First-principles data

compound, symmetry, system, experimental value, method, remark, result
V2Ta3, #139, -, -, PET-OMat-S (machine-learned potential), -, atomic volume 16.4 Å^3/atom
ZnCu2Sc3, #123, -0.5% uniaxial strain along [110], -, rMS-RPBEl, -, mean density of states in a window of roughly ±0.2 eV centred on E_F 0.661 states/eV per atom; strain energy per atom 0.267 meV/atom; uniaxial stress (tension positive) -0.600 GPa
Sc2LaNS2, #164, -, -, r2SCAN, without LO-TO splitting, maximum zone-center phonon frequency (no LO-TO splitting) 422 cm⁻¹
ordered AlP0.75As0.25, #115, +2% biaxial strain in the (001) plane, -, PBEsol on HSE06 bands + SOC, doubtful, "electron mobility averaged over all directions at 300 K 560.8 cm²/(V s); electron mobility perpendicular to the strained plane at 300 K 269.3 cm²/(V s); in-plane averaged hole mobility μ_h (strained plane, T = 300 K) 196.5 cm²/(V s)"
SbO2At, #63, -, -, r²SCAN+D3(BJ), -, mean density of states in a window of roughly ±0.2 eV centred on E_F 0.307 states/eV per atom
GaFe3, #71, -, GaFe3 (Fm-3m): ordered moment 2.5 μB (for Fe), LDA, -, mean density of states in a window of roughly ±0.2 eV centred on E_F 1.204 states/eV per atom; mean carrier speed at the Fermi energy 1.803 10⁵ m/s; spin polarization around the Fermi energy -1.36 %; maximum local spin moment 1.762 μB
ordered GaTe0.5S0.5, #186, at 2 GPa, -, DD-r²SCANH, -, calculated bandgap 1.57 eV
CdSiN2, #122, -, -, PBE0, -, calculated E_g^dir 4.324 eV
ordered Sn2.5Ge0.5C2, #82, -, -, r2SCAN, -, calculated bandgap 0.48 eV
Al3CuAg, #107, -, -, EAM (force field), without LO-TO splitting, maximum zone-center phonon frequency (no LO-TO splitting) 273 cm⁻¹
Ni2PdRuGe2, #99, -, -, MACE-MPA-0 (machine-learned potential), -, heat of formation -0.31 eV atom⁻¹
CsKTl2O2, Cm, -, -, MACE-MPA-0 (machine-learned potential), -, isotropic shear modulus μ (Hill approximation) 9.27 GPa; Hill Young's modulus E_H 23.50 GPa; ν_H 0.268; isotropic aggregate V_P 2.176 km/s; isotropic aggregate V_S 1.225 km/s; Debye characteristic temperature from elastic data 134.5 K
MgAs2O6, #12, -, -, r2SCAN, -, atomic volume 12.3 Å^3/atom
RhPdO2, R-3m, -, -, PBEsol, -, heat of formation -0.60 eV atom⁻¹
CrB-type NbB, #63, -, -, PBEsol, -, lowest Γ-point phonon frequency excluding acoustic modes (imaginary reported as negative) 229.3 cm⁻¹
Ni3RuSi8, #221, "+2.4% biaxial strain in the (001) plane, other dimensions held", -, r2SCAN, -, mean density of states in a window of roughly ±0.4 eV centred on E_F 0.231 states/eV per atom; mean biaxial stress (tension positive) 7.609 GPa
TaLiF6, #12, -, -, PBEsol+U, doubtful, electron effective mass m* 6.84 m_e
Hg2CdMgSeTe3, #8, -, -, MACE-MPA-0+D3(BJ) (machine-learned potential), -, isotropic aggregate V_S 1.381 km/s; Debye characteristic temperature from elastic data 144.1 K
BaPdSiGe2, I4mm, "+3% biaxial strain in the (100) plane, other dimensions held", -, LDA, -, calculated bandgap 0.00 eV
GaZn2EuSi, #107, -, -, PET-OMat-S (machine-learned potential), -, compression modulus 64 GPa
CuSi2P3, #44, -, -, PBEsol+D3(BJ), -, atomic volume 17.2 Å^3/atom
Eu2FeH6, Fm-3m, -, -, MACE-MPA-0 (machine-learned potential), without LO-TO splitting, maximum zone-center phonon frequency (no LO-TO splitting) 1614 cm⁻¹
Ga3NAs2, #156, -, -, PBEsol, -, lattice constant a 3.743 Å; lattice parameter c 9.256 Å; mass density 5.517 g/cc; mean distance to the closest neighbouring atom 2.201 Å; shortest As nearest-neighbour distance 2.363 Å; distance from As to its farthest first-shell neighbor 2.451 Å
AlNbTi2C2, #186, -, -, PBEsol, -, lowest Γ-point phonon frequency excluding acoustic modes (imaginary reported as negative) 73.90 cm⁻¹; 300 K lattice-scattering resistivity in the basal plane 30.24 μΩ-cm; 300 K lattice-scattering resistivity along c 48.87 μΩ-cm; electron-phonon coupling constant λ 0.248; electron MFP at 300 K 7.269 nm
TlCs4Br5, #79, "+1% biaxial strain in the (001) plane, other dimensions held", -, PBEsol, -, "lowest Γ-point phonon frequency excluding acoustic modes (imaginary reported as negative) 29.94 cm⁻¹; average electronic part of the relative permittivity 2.941; n_avg (long-wavelength limit, mean over directions) 1.715; birefringence Δn (n_e − n_o) 0.000"
ZnHgCdSe3, #25, -, -, Stillinger-Weber (force field), -, atomic volume 26.1 Å^3/atom
LiKSe, #129, -, -, LDA, -, isotropic shear modulus μ (Hill approximation) 18.72 GPa; Hill Young's modulus E_H 46.88 GPa; elastic stiffness coefficient c11 61.42 GPa; elastic stiffness coefficient c12 11.50 GPa; elastic stiffness coefficient c13 22.11 GPa
RhRbO2, #166, -, -, PBEsol, -, elastic stiffness coefficient c33 188.4 GPa; elastic stiffness coefficient c44 58.46 GPa; ν_H 0.261; isotropic aggregate V_P 5.717 km/s; isotropic aggregate V_S 3.252 km/s; Debye characteristic temperature from elastic data 455.0 K
NbAu3, R-3m, -, -, HSE06, doubtful: it relaxed to a cell whose proportions differ from the given one's by over 8%, mean density of states in a window of roughly ±0.4 eV centred on E_F 0.978 states/eV per atom
Ba2SbAsO6, #225, -, -, PBEsol, -, static dielectric constant κ 133.7
ordered Ti2Se0.5S0.5, #187, on the lattice of Hf4SeS, -, r2SCAN, -, mean distance to the closest neighbouring atom 2.693 Å; avg. 1NN shell distance (Ti site) 3.050 Å
rhombohedral CuLaO3, -, "-1.5% biaxial strain in the (10-10) plane, other dimensions held", -, PET-OMAD-S (machine-learned potential), -, lowest Γ-point phonon frequency excluding acoustic modes (imaginary reported as negative) 95.08 cm⁻¹